Simulation summary

HfB2O5 [P21/c]
functional: B3LYP
lattice parameter a: 4.423 Å
b-axis length: 6.941 Å
unit cell dimension c: 9.025 Å
angle between the a and c axes: 90.60 deg
experiment: a = 4.384, b = 6.905, c = 8.973 Å (X-ray diffraction, on the paper's own axes)

body-centered cubic Na
functional: PBE+D3
lattice parameter a: 4.081 Å
experiment: a = 4.28 Å

orthorhombic CaSiN2
functional: BLYP
lattice parameter a: 5.229 Å
b-axis length: 10.397 Å
unit cell dimension c: 14.886 Å
experiment: a = 5.123, b = 10.207, c = 14.823 Å (150 K, X-ray diffraction, on the paper's own axes)

FeSi-type CoSi
functional: r2SCAN+D3
lattice parameter a: 4.361 Å
experiment: a = 4.444 Å (cubic chiral B20 (FeSi type), single crystal, 300 K, single-crystal X-ray diffraction)

Bi7O5F11 [C2]
functional: GGA-PBE
lattice parameter a: 13.636 Å
b-axis length: 5.694 Å
unit cell dimension c: 9.324 Å
angle between the a and c axes: 95.98 deg
experiment: a = 13.524, b = 5.529, c = 9.189 Å (293 K, powder X-ray diffraction, on the paper's own axes)

tetragonal Na3SbS4
functional: r2SCAN meta-GGA
lattice parameter a: 7.133 Å
unit cell dimension c: 7.340 Å
experiment: a = 7.163, c = 7.295 Å (tetragonal, synchrotron powder XRD)

bixbyite La2O3
functional: r2SCAN+rVV10
lattice parameter a: 11.345 Å
experiment: a = 11.36 Å (cubic)

CrBr3 [No. 148]
functional: LAK
lattice parameter a: 6.452 Å
unit cell dimension c: 18.669 Å
experiment: a = 6.26, c = 18.2 Å (BiI3 type, rhombohedral, hexagonal axes)

zinc-blende ZnS [No. 216]
functional: B3LYP
lattice parameter a: 5.496 Å
experiment: a = 5.406 Å (zincblende)

rhodochrosite (MnCO3) [R-3c]
functional: revPBE+D3
remark: D3 may have made this false
lattice parameter a: 4.805 Å
unit cell dimension c: 15.576 Å
experiment: a = 4.74, c = 15.54 Å (rhodochrosite)

Sn3Y5 [No. 193]
functional: BLYP
lattice parameter a: 9.060 Å
unit cell dimension c: 6.712 Å
experiment: a = 8.902, c = 6.536 Å (precipitate in Ti alloy)

YbIn3 [Pm-3m]
functional: rev-vdW-DF2
lattice parameter a: 4.613 Å
experiment: a = 4.611 Å (diffraction)

KB3O5 [No. 14]
functional: GGA-PBE
lattice parameter a: 9.514 Å
b-axis length: 6.725 Å
unit cell dimension c: 21.364 Å
angle between the a and c axes: 94.01 deg

B20 AlPt
functional: r2SCAN meta-GGA
lattice parameter a: 4.879 Å
experiment: a = 4.855 Å (B20)

Ho2Ba3P4S16 [No. 60]
functional: rev-vdW-DF2
lattice parameter a: 19.030 Å
b-axis length: 10.220 Å
unit cell dimension c: 12.572 Å
experiment: a = 19.088, b = 10.248, c = 12.565 Å (293 K, diffraction, on the paper's own axes)

FeV2O4 [Fd-3m]
functional: rVV10
lattice parameter a: 8.447 Å
experiment: a = 8.454 Å (cubic spinel, 298 K)